DFT results

[BLYP] calcite CaCO3 in R-3c: calculated least direct gap = 5.14 eV
[PBEsol-1/2] Ga3Pr3Ge2O10S3 in P-62c, on the r2SCAN structure (remark: 4f levels left out): calculated band gap = 4.51 eV
[an optimally tuned hybrid with spin-orbit coupling] NaInTe2 in I4/mcm, on the r2SCAN+rVV10 structure: calculated band gap = 1.50 eV
[RPBE] pyrite-type nickel disulfide in Pa-3: spin moment of Ni = 0.85 μB [experiment: ordered moment = 1.17 μB (for Ni)]
[BEEF-vdW] IrSe2 in Pnma: lattice constant a = 21.378 Å, lattice constant b = 3.813 Å, lattice constant c = 6.059 Å [experiment: a = 20.94, b = 3.74, c = 5.93 Å (diffraction, on the paper's own axes)]
[BLYP] inverse spinel magnesium indium sulfide in Imma: lattice constant a = 7.840 Å, lattice constant b = 7.789 Å, lattice constant c = 10.993 Å
[revTPSS] Pb2Nb2O15Se4 in C2/c: formation energy = -1.43 eV per atom
[LAK] Na2Be4(B2O5)(BO3)2 in P1: formation energy = -2.68 eV per atom